Calculated properties

crystal  symmetry  theory  remark  atomic volume [Å^3/atom]  measured
Pt2Si  I4/mmm  MACE-MPA-0 (machine-learned potential)  doubtful  15.6  volume 15.49 Å³/atom (diffraction)
NbTiO4  No. 65  GGA-PBEsol  -  11.0  -